{"compound": "Sn₂Ni₂CuAg₃", "space_group": "P4̄m2", "method": "DFT-PBEsol", "density of states within about 0.2 eV of the Fermi level [states/eV per atom]": 0.437}
{"compound": "MoTiSe₄", "space_group": "P6̄m2", "system": "+2% uniaxial deformation along [0001], cell otherwise fixed", "method": "PBE+D3(BJ)", "remark": "doubtful", "density of states within about 0.2 eV of the Fermi level [states/eV per atom]": 0.216}
{"compound": "Ni₂OTe", "space_group": "P3m1", "system": "using the Mn₂OTe cell parameters", "method": "DFT (r2SCAN)", "density of states within about 0.2 eV of the Fermi level [states/eV per atom]": 0.687, "mean Fermi velocity [10⁵ m/s]": 2.740, "spin polarisation near the Fermi level [%]": -42.07, "largest spin moment on one atom [μB]": 1.451}
{"compound": "ReSTe", "space_group": "P6̄m2", "method": "DFT-PBEsol", "density of states within about 0.2 eV of the Fermi level [states/eV per atom]": 0.867}
{"compound": "Au₆CSi₂", "space_group": "P6̄2m", "system": "at p = 16 GPa", "method": "PBE+D3", "density of states within about 0.2 eV of the Fermi level [states/eV per atom]": 0.392}
{"compound": "ZrVSiGe", "space_group": "Pmm2", "system": "at 5 GPa", "method": "DFT-PBE", "density of states within about 0.2 eV of the Fermi level [states/eV per atom]": 0.530}
{"compound": "Co₃Ge₂Se₂", "space_group": "R3̄m", "system": "+1.2% [0001] uniaxial strain", "method": "DFT-PBEsol", "density of states within about 0.2 eV of the Fermi level [states/eV per atom]": 0.667, "energy relative to the unstrained cell [meV/atom]": 1.083, "uniaxial stress, positive in tension [GPa]": 1.967}
{"compound": "hcp Tc", "system": "+2.4% [11̄00] uniaxial strain", "method": "vdW-DF-cx", "density of states within about 0.2 eV of the Fermi level [states/eV per atom]": 1.031, "mean Fermi velocity [10⁵ m/s]": 4.948, "uniaxial stress, positive in tension [GPa]": 8.750}
{"compound": "Ta3Ru2", "space_group": "P4/mmm", "system": "+1% biaxial strain in the (100) plane, other dimensions held", "method": "DFT-PBEsol", "density of states within about 0.2 eV of the Fermi level [states/eV per atom]": 0.984, "energy relative to the unstrained cell [meV/atom]": 4.909, "mean in-plane stress, positive in tension [GPa]": 4.984}
{"compound": "Ti", "space_group": "Fm3̄m", "method": "DFT-PBEsol", "density of states within about 0.2 eV of the Fermi level [states/eV per atom]": 1.655, "mean Fermi velocity [10⁵ m/s]": 3.568, "shear modulus (Hill average) [GPa]": 36.38, "Young's modulus (Hill average) [GPa]": 98.72, "energy relative to the hcp structure [meV/atom]": 55.94, "lab value": "Ti (P63/mmc): Young's modulus = 115.7 GPa (isotropic); Ti (phase not stated): shear modulus = 44 GPa (listed as C44 of isotropic polycrystal)"}
{"compound": "gamma-Fe", "method": "DFT-PBE", "remark": "not the ground state", "density of states within about 0.2 eV of the Fermi level [states/eV per atom]": 1.466, "mean Fermi velocity [10⁵ m/s]": 3.760, "spin polarisation near the Fermi level [%]": 16.13, "shear modulus (Hill average) [GPa]": 141.0, "Young's modulus (Hill average) [GPa]": 346.9, "elastic constant C11 [GPa]": 339.5, "lab value": "Young's modulus = 120 GPa (austenite (fcc), 1185 K, dynamic technique), C11 = 154 GPa (fcc, 1428 K); Fe (bcc, Im-3m): shear modulus = 81.6 GPa"}
{"compound": "PdZnAl6", "space_group": "Pmmm", "system": "-3% uniaxial strain along [100]", "method": "LDA (VWN)", "density of states within about 0.2 eV of the Fermi level [states/eV per atom]": 0.327}
{"compound": "Ti₃Hf₂B₂C₃", "space_group": "Cm", "method": "DFT (LDA)", "density of states within about 0.2 eV of the Fermi level [states/eV per atom]": 0.307}
{"compound": "Mn₂BaAs₂", "space_group": "I4/mmm", "system": "at p = 20 GPa", "method": "SCAN", "density of states within about 0.2 eV of the Fermi level [states/eV per atom]": 0.477, "spin polarisation near the Fermi level [%]": -7.39, "largest spin moment on one atom [μB]": 2.192, "lab value": "Mn2BaAs2 (tetragonal ThCr2Si2-type, I4/mmm) at ambient pressure: ordered moment = 3.88 μB (for Mn, 10 K, neutron powder diffraction)"}
{"compound": "Zn₂Sb", "space_group": "P4/nmm", "system": "using the Cu₂Sb cell parameters", "method": "DFT-PBEsol", "density of states within about 0.2 eV of the Fermi level [states/eV per atom]": 0.333}
{"compound": "Cu₃NiRu₂", "space_group": "P3̄m1", "method": "DFT-PBE", "density of states within about 0.2 eV of the Fermi level [states/eV per atom]": 1.074, "spin polarisation near the Fermi level [%]": 1.51, "largest spin moment on one atom [μB]": 0.325}
{"compound": "delta-NbN", "method": "DFT (r2SCAN)", "density of states within about 0.2 eV of the Fermi level [states/eV per atom]": 0.460, "mean Fermi velocity [10⁵ m/s]": 8.559, "shear modulus (Hill average) [GPa]": 117.9, "Young's modulus (Hill average) [GPa]": 315.2, "elastic constant C11 [GPa]": 651.3, "elastic constant C12 [GPa]": 156.2, "lab value": "shear modulus = 165 GPa (Voigt average of elastic constants measured by neutron scattering), Young's modulus = 400 GPa (sound velocity), C11 = 608 GPa (295 K, neutron scattering), C12 = 134 GPa (295 K, neutron scattering)"}
{"compound": "Ag₄SbAs", "space_group": "P4mm", "system": "+3% uniaxial deformation along [100], cell otherwise fixed", "method": "DFT (r2SCAN)", "density of states within about 0.2 eV of the Fermi level [states/eV per atom]": 0.418}
{"compound": "CuNi", "space_group": "Pm3̄m", "method": "vdW-DF-C09", "remark": "doubtful", "density of states within about 0.2 eV of the Fermi level [states/eV per atom]": 1.233, "spin polarisation near the Fermi level [%]": -44.28}
{"compound": "Nb₄TaCN₄", "space_group": "P3m1", "method": "DFT-PBE", "density of states within about 0.2 eV of the Fermi level [states/eV per atom]": 0.309}
{"compound": "In₂Cd₃Pt₃", "space_group": "Pmm2", "method": "DFT (LDA)", "density of states within about 0.2 eV of the Fermi level [states/eV per atom]": 0.336}
{"compound": "MoW", "space_group": "Ama2", "method": "WC", "density of states within about 0.2 eV of the Fermi level [states/eV per atom]": 0.501}
{"compound": "Ag6InSn", "space_group": "P4/mmm", "system": "+2% biaxial strain in the (100) plane, other dimensions held", "method": "LDA (VWN)", "remark": "doubtful", "density of states within about 0.2 eV of the Fermi level [states/eV per atom]": 0.295}
{"compound": "MoTa₂CN₂", "space_group": "Amm2", "method": "DFT (LDA)", "density of states within about 0.2 eV of the Fermi level [states/eV per atom]": 0.175}
{"compound": "Mg₂Cd₂S₃Te", "space_group": "Pmmm", "method": "DFT (LDA)", "density of states within about 0.2 eV of the Fermi level [states/eV per atom]": 0.089}
{"compound": "VGaS₄", "space_group": "Cmmm", "method": "DFT-PBEsol", "remark": "doubtful", "density of states within about 0.2 eV of the Fermi level [states/eV per atom]": 0.407}
{"compound": "orthorhombic PtSi", "space_group": "Pnma", "method": "DFT-PBE", "density of states within about 0.2 eV of the Fermi level [states/eV per atom]": 0.231}
{"compound": "CuO", "space_group": "P4₂/mmc", "method": "DFT-PBEsol", "density of states within about 0.2 eV of the Fermi level [states/eV per atom]": 0.555, "mean Fermi velocity [10⁵ m/s]": 2.997}
{"compound": "Au2Bi2PNCl2", "space_group": "R3m", "method": "vdW-DF-C09", "density of states within about 0.2 eV of the Fermi level [states/eV per atom]": 0.301}
{"compound": "C15 ScAl2", "space_group": "Fd-3m", "method": "WC", "density of states within about 0.2 eV of the Fermi level [states/eV per atom]": 0.636}
{"compound": "fluorite-type CoSi2", "space_group": "Fm-3m", "method": "vdW-DF", "density of states within about 0.2 eV of the Fermi level [states/eV per atom]": 0.384, "mean Fermi velocity [10⁵ m/s]": 6.962}
{"compound": "NbSe₂", "space_group": "P6₃/mmc", "system": "at p = 3 GPa", "method": "GFN1-xTB (tight binding)", "density of states within about 0.2 eV of the Fermi level [states/eV per atom]": 1.360}